{"compound": "cerussite (PbCO3)", "space_group": "Pnma", "method": "RPBE", "calculated smallest direct gap [eV]": 3.41, "experiment": "band gap 4.4 eV"}
{"compound": "GdPdBi", "space_group": "F-43m", "method": "AM05", "length of lattice vector a [Å]": 6.668, "experiment": "a = 6.68 Å (single crystal, XRD on crystal facets)"}
{"compound": "monoclinic CsBiGeS4", "space_group": "P2_1/c", "method": "r2SCAN+rVV10, corrected for spin-orbit coupling", "formation energy [eV/atom]": -0.74}
{"compound": "β-CdTeO3", "method": "GGA-PBEsol", "calculated energy gap [eV]": 2.57, "experiment": "CdTeO3 (phase not stated): band gap 3.9 eV (direct)"}